compound  space group  system  functional  remark  result  lab value
Hg2Zn3S2Te3  R3m  -  DFT (r2SCAN)  -  formation energy from the elements -0.4 eV per atom  -
Ca3SnGe2Te6  P1  -  optB88-vdW  doubtful  effective mass of electrons 0.24 m₀  -
CdI2-type stannic selenide  -  under 2 GPa pressure  DD-r2SCANH  -  theoretical electronic band gap 1.1 eV  SnSe2 (trigonal, P-3m1) at ambient pressure: band gap 0.97 eV (indirect)
ZnBiI  Cmcm  -  MACE-MPA-0+D3(BJ) (machine-learned potential)  -  mean atomic volume 34 Å^3/atom  -
In2Al3As2Sb3  Imm2  -  DFT (LDA)  doubtful: it includes the strain energy of another functional's geometry  formation energy from the elements -0.2 eV per atom  -
Cd4MgBeS2Se4  Cm  -  SCAN+rVV10  doubtful: it includes the strain energy of another functional's geometry  formation energy from the elements -0.9 eV per atom  -
In2Ga4AlP7  Imm2  uniaxial [100] strain of -2%  GFN1-xTB (tight binding)  -  mean atomic volume 23 Å^3/atom  -
beta-YPS  C2/m  +0.75% isotropic strain within the (100) plane  PET-OMAD-S (machine-learned potential)  -  strain energy 0.803 meV atom⁻¹; average in-plane stress (σxx + σyy)/2 (tensile > 0) 1.347 GPa  -
MoO3  P63  -1.2% biaxial strain in the (10-10) plane  DFT (r2SCAN)  -  static εr 17  unstrained MoO3 (Pnma): static permittivity 35 (298 K)
MgZn4Se5  R3m  -  DFT (r2SCAN)  -  effective mass of electrons 0.14 m₀  -
ZnAl2Se4  P-42m  -  DFT (PBEsol)  -  mean atomic volume 23 Å^3/atom  ZnAl2Se4 (I-4): volume 23.58 Å³/atom (diffraction)
purple plague (AuAl2)  Fm-3m  -0.5% biaxial strain in the (111) plane  r2SCAN-L  -  electronic density of states near the Fermi level (within about 0.2 eV) 0.308 states/eV per atom; average Fermi velocity 10.69 10⁵ m/s; strain energy 0.399 meV atom⁻¹; average in-plane stress (σxx + σyy)/2 (tensile > 0) -0.664 GPa  -
WGe5C6  C222  -  DFT (r2SCAN)  without LO-TO splitting  top zone-centre optical mode 770 1/cm  -
Ba8PdPtP2  C2/m  -  optB88-vdW  doubtful: it includes the strain energy of another functional's geometry  mixing energy relative to Ba4PtP and Ba4PdP in the P2/m structure -0.200 meV atom⁻¹  -
BaCaCdSe3  Cmcm  -  DFT (LDA)  -  hole conductivity effective mass (directional harmonic mean) 0.444 m₀  -
GdIr2Si2  I4/mmm  +2% biaxial strain in the (001) plane  DFT (r2SCAN)  -  mean atomic volume 17 Å^3/atom  -
CsNaMg2Sb2  P-3m1  -  hybrid DFT (HSE06)  -  effective mass of electrons 0.30 m₀  -
Mn2As5P3  P1  -  MS0  -  effective mass of electrons 0.74 m₀  -
NbWMo2Si8  P4/mmm  -  HISS  without LO-TO splitting  top zone-centre optical mode 461 1/cm  -
Ti3Pd5  P4/mmm  +3% biaxial strain in the (001) plane  DFT (r2SCAN)  without LO-TO splitting  top zone-centre optical mode 257 1/cm  -
Hf3TiRh4Sb4  P-43m  -  EV93  -  effective mass of electrons 0.64 m₀  -
LuScAu2O6  P2/m  +4.5% isotropic strain within the (100) plane  DFT (PBEsol)  without LO-TO splitting  top zone-centre optical mode 731 1/cm  -
Cu2SiS3  Cmc21  -3% biaxial strain in the (001) plane, other dimensions held  DFT (PBEsol)  -  lowest optical-branch frequency at the BZ center (negative for an imaginary mode) 66.43 1/cm  -
BeHg4S5  I-4  -  MS1  -  mean atomic volume 23 Å^3/atom  -
ZrNiAs  P6_3/mmc  -  PBEsol+DMFT  -  max. long-lived d moment (PM state) 0.050 μ_B; max. instantaneous d moment 0.977 μ_B; m*/m_band 1.115  -
Zr2PbGeS6Se2  Cm  under 1.5 GPa pressure  rVV10  -  mean atomic volume 23 Å^3/atom  -
Rb4SSe  P4/mmm  -1% isotropic strain within the (001) plane  DFT (PBEsol)  -  mean atomic volume 39 Å^3/atom  -
HfO2 (hafnium(IV) oxide)  Pca2_1  under 2.5 GPa pressure  DFT (LDA)  -  mean atomic volume 11 Å^3/atom  HfO2 (P21/c) at ambient pressure: volume 11.53 Å³/atom (diffraction)
Hf4SnPbAs6  I-42m  -  DFT (PBEsol)  -  lowest optical-branch frequency at the BZ center (negative for an imaginary mode) 51.07 1/cm  -
Zr3B4  Immm  -  DFT (PBEsol)  -  electronic density of states near the Fermi level (within about 0.4 eV) 0.444 states/eV per atom  -
InGaAlN3  P3m1  -3% biaxial strain in the (11-20) plane  DFT (PBEsol)  -  strain energy 25.19 meV atom⁻¹; average in-plane stress (σxx + σyy)/2 (tensile > 0) -10.81 GPa  -
Te5Se3O18  R3  -  DFT (LDA)  -  hole conductivity effective mass (directional harmonic mean) 3.302 m₀  -